Ti3SnO (#221) was studied in r2SCAN meta-GGA, where its volume equals 14.9 Å³ per atom.
Within r²SCAN+rVV10, YReC (#12) is found to have a volume of 15.6 Å³ per atom.
BaSr3 (#225) was studied in r2SCAN meta-GGA, where its volume equals 57.9 Å³ per atom.
PdBi (Cmcm) was studied in r2SCAN meta-GGA, where its volume equals 21.5 Å³ per atom. As measured, PdBi (P63/mmc) has a volume of 22.04 Å³/atom (diffraction).